Computed values

| crystal | space group | system | method | cell volume per atom [Å^3/atom] | experimental value |
|---|---|---|---|---|---|
| ZrCuSn | Pnma | - | DFT (PBEsol) | 18.2 | - |
| CuSn2Te3 | Immm, #71 | +1.2% strain applied along the [100] axis | DFT (PBEsol) | 26.7 | - |
| KAg3F6 | Cmmm, #65 | - | SevenNet-l3i5 (machine-learned potential) | 17.6 | - |
| cubic potassium niobate | - | - | hybrid DFT (HSE06) | 12.6 | KNbO3 (P4mm): volume = 12.98 Å³/atom (diffraction) |
| LiTiZr2O6 | I4/m | - | DFT (PBEsol) | 9.9 | - |
| AsS2 | P-3m1, #164 | - | rev-vdW-DF2 | 20.1 | - |
| CrGaBr2F | P4/mmm, #123 | FM state | DFT (PBEsol) | 21.4 | - |
| Ru13Ir3 | P4/mmm, #123 | - | DFT (r2SCAN) | 14.3 | - |
| Na2MnF6 | P-31m, #162 | FM state | r2SCAN+rVV10 | 12.0 | - |
| TaSn2S4Se2 | P3m1 | - | rev-vdW-DF2 | 23.0 | - |
| Ti4ZrSiN2 | P-6m2, #187 | - | PET-OMat-S (machine-learned potential) | 13.8 | - |
| Ni2AgCu5 | Pmm2, #25 | -1% strain applied along the [100] axis | EAM (force field) | 12.5 | - |
| Cr2CdC | Cm, #8 | up-up-down spin configuration | DFT (PBEsol) | 12.0 | - |
| Ag3AsSe3 | R3c, #161 | - | MACE-MPA-0 (machine-learned potential) | 25.3 | volume = 23.06 Å³/atom (diffraction) |
| A15 Nb3Sb | - | - | DFT (PBEsol) | 17.9 | volume = 18.19 Å³/atom (diffraction) |
| In3Y4BN8 | P3m1, #156 | pressure: 5 GPa | SevenNet-l3i5 (machine-learned potential) | 15.6 | - |